Simulation summary

| Compound | Symmetry | System | Theory | Remark | WF [eV] | measured |
|---|---|---|---|---|---|---|
| nickeline (NiAs) | - | (11-20) surface plane, 5.5 Å thick film | revPBE+SOC | - | 4.69 | - |
| TiAu2 | - | (001)-oriented slab, thickness ≈ 13 Å, Hg substituted for the outermost Au | DFT (PBEsol) | - | 4.59 | - |
| Li3Al2 | R-3m | (0001) surface, 4.7 Å film | DFT (PBE) | - | 2.78 | - |
| InSb | - | (100)-oriented slab, thickness ≈ 12 Å, As substituted for the outermost Sb | DFT (PBEsol) | - | 4.45 | - |
| WMo2Si6 | C222 | (001) surface plane, 13.2 Å thick film | MS2 | - | 4.20 | - |
| Mn3Pt | P63/mmc | (0001) surface plane, 4.0 Å thick film | revPBE | doubtful | 4.86 | - |
| Ag2NiSn | - | (100)-oriented slab, ca. 9 Å thick, in the ordered crystal's own setting, outermost Ni sites occupied by Cu | DFT (PBE) | - | 4.58 | - |
| NbAs2 | C2/m | (010) surface plane, 3.4 Å thick film | DFT (PBE) | - | 5.02 | - |
| PtAs2 | P-3m1 | (11-20) surface plane, 7.2 Å thick film | DFT (PBE) | - | 4.70 | - |
| Pt2Bi3Sb | R-3 | (0001) surface plane, 7.9 Å thick film | DFT (PBEsol) | - | 4.14 | - |
| ordered GeS1.25Se0.75 | - | 2D sheet | DFT (PBEsol) | doubtful | 5.65 | - |
| TiMoN2 | - | (10-10)-oriented slab, ~7 Å thick | DFT (PBEsol) | - | 4.31 | - |
| ScV4N5 | P4/mmm | (101) surface, 8.5 Å film | DFT (PBE) | doubtful: the cells may differ in a second way, such as a distortion that only some of them made, so their differences needn't come from the stated change | 3.02 | - |
| WMn2Sn | Fm-3m | (110) surface plane, 4.3 Å thick film | DFT (PBE) | doubtful | 4.43 | - |
| VSe2 | P-3m1 | 2D sheet, number of layers: 4 | PBE+D3(BJ) | - | 5.01 | VSe2 (P-3m1): work function = 5 eV (film, 1 layer, 300 K, synchrotron photoemission) |
| BaCuF4 | Cmc21 | (010) surface plane, 7.1 Å thick film | RPBE | doubtful | 5.88 | - |
| hexagonal close-packed Os | - | (10-10) surface plane, 7.1 Å thick film | DFT (PBEsol) | - | 5.31 | work function = 5.34 eV (single crystal, (10-10) face) |
| NbBSi2 | R3m | (11-20) surface plane, 4.7 Å thick film | DFT (PBEsol) | - | 4.42 | - |
| 1T'-TaTe2 | C2/m | (010) surface, 7.2 Å film | DFT (PBE) | - | 4.81 | - |
| SiC | Pmma | (100) surface plane, 4.5 Å thick film | DFT (PBEsol) | - | 5.03 | SiC (phase not stated): work function = 3.5 eV (apparent (Richardson) work function, thermionic emission) |
| CoNiSi4 | P4/mmm | (101) surface plane, 6.2 Å thick film | DFT (PBE) | - | 4.98 | - |
| CdO | - | (110) film, about 9 Å thick, with Cu for the outermost Cd | WC | doubtful | 5.82 | - |
| ZnAl3C3 | R3m | (11-20) surface plane, 6.8 Å thick film | DFT (PBEsol) | - | 4.92 | - |
| ordered In0.5Ga0.5N | R-3m | (10-10) surface plane, 3.7 Å thick film | DFT-LDA | - | 5.63 | - |